Calculated properties

La3Zr5Ta2 [No. 123]
functional: r2SCAN meta-GGA
volume: 25.7 Å³ per atom

IrI2Br2 [No. 12]
functional: r²SCAN+rVV10
volume: 34.5 Å³ per atom

BaMg3O4 [No. 59]
functional: r2SCAN meta-GGA
volume: 12.7 Å³ per atom

KMo3O8 [No. 15]
functional: r²SCAN+U
volume: 17.3 Å³ per atom

Nb2VO6 [No. 136]
functional: r²SCAN+U
volume: 11.6 Å³ per atom

Fe3N [No. 99]
functional: r2SCAN meta-GGA
volume: 13.5 Å³ per atom
experimental value: Fe3N (P6322): volume = 10.58 Å³/atom (diffraction)

LaAsS [No. 62]
functional: r²SCAN+rVV10
volume: 23.9 Å³ per atom

RhRu2O6 [No. 136]
functional: r2SCAN meta-GGA
volume: 10.4 Å³ per atom